MoTa2 [I4/mmm]
functional: DFT (r2SCAN)
shear elastic modulus: 58 GPa
E: 160 GPa

AuCsTe2Se [C2/c]
functional: r²SCAN+rVV10
shear elastic modulus: 6 GPa
E: 17 GPa

Sn3NiCa3 [C2/m]
functional: DFT (r2SCAN)
shear elastic modulus: 30 GPa
E: 76 GPa

CePtBi [F-43m]
functional: DFT (r2SCAN)
shear elastic modulus: 37 GPa
E: 97 GPa

La3LiGe3 [Cmcm]
functional: DFT (r2SCAN)
shear elastic modulus: 31 GPa
E: 79 GPa

Pb2O4C [P212121]
functional: r²SCAN+rVV10
shear elastic modulus: 20 GPa
E: 49 GPa

Ir3La [R-3m]
functional: DFT (r2SCAN)
shear elastic modulus: 45 GPa
E: 126 GPa

ScY3O [Pm-3m]
functional: DFT (r2SCAN)
shear elastic modulus: 38 GPa
E: 95 GPa

ZnMg2Te3 [Cc]
functional: r²SCAN+rVV10
shear elastic modulus: 16 GPa
E: 43 GPa

Sn3In2Ba3 [Cmcm]
functional: r²SCAN+rVV10
shear elastic modulus: 21 GPa
E: 53 GPa

Sc2SnTe4 [C2/m]
functional: r²SCAN+rVV10
shear elastic modulus: 21 GPa
E: 54 GPa

Hf10Ga3Sb3 [P-62m]
functional: DFT (r2SCAN)
shear elastic modulus: 62 GPa
E: 159 GPa

InNi2Y2 [Cmmm]
functional: r²SCAN+rVV10
shear elastic modulus: 41 GPa
E: 106 GPa

SnCdCu2Te2S2 [Fmm2]
functional: DFT (r2SCAN)
shear elastic modulus: 22 GPa
E: 58 GPa

Sc5Se6 [C2/m]
functional: DFT (r2SCAN)
shear elastic modulus: 48 GPa
E: 118 GPa

Sc5As2Se [Pnma]
functional: DFT (r2SCAN)
shear elastic modulus: 47 GPa
E: 120 GPa

MoLaN3 [C2/c]
functional: DFT (r2SCAN)
shear elastic modulus: 38 GPa
E: 100 GPa

CeCu2In [Fm-3m]
functional: DFT (r2SCAN)
shear elastic modulus: 38 GPa
E: 98 GPa

PdNiSi [P-62m]
functional: DFT-PBEsol
shear elastic modulus: 71 GPa
E: 191 GPa

NiHf4Ge4 [C2/m]
functional: DFT-PBEsol
shear elastic modulus: 85 GPa
E: 216 GPa

CoGa7Mo8O32 [Fmm2]
functional: r²SCAN+U
shear elastic modulus: 106 GPa
E: 274 GPa

Pd3Rh3Zr2 [Pmmm]
functional: DFT (r2SCAN)
shear elastic modulus: 96 GPa
E: 248 GPa

Cd5Te4Se [P3m1]
functional: DFT (r2SCAN)
shear elastic modulus: 14 GPa
E: 37 GPa

SnBeAg2S4 [I-4]
functional: r²SCAN+rVV10
shear elastic modulus: 18 GPa
E: 50 GPa

L12 Al3Sc
functional: DFT-PBEsol
shear elastic modulus: 76 GPa
E: 179 GPa
observed: shear modulus = 68 GPa, Young's modulus = 164.2 GPa (polycrystal, ultrasonic pulse echo)

Be2MgTe3 [Cc]
functional: DFT (r2SCAN)
shear elastic modulus: 27 GPa
E: 69 GPa

Pd5TiSi [P4/mmm]
functional: DFT (r2SCAN)
shear elastic modulus: 77 GPa
E: 203 GPa

Ba2CuO2Br2 [I4/mmm]
functional: r²SCAN+rVV10
shear elastic modulus: 29 GPa
E: 73 GPa

PtSbTe [P213]
functional: DFT-PBEsol
shear elastic modulus: 44 GPa
E: 116 GPa

W16CaBa7O48 [C2/m]
functional: r²SCAN+U
shear elastic modulus: 33 GPa
E: 88 GPa

Ba4CeMn3O12 [R-3m]
functional: r²SCAN+U
shear elastic modulus: 44 GPa
E: 117 GPa

CdCa17Sr9O27 [R3m]
functional: DFT (r2SCAN)
shear elastic modulus: 70 GPa
E: 173 GPa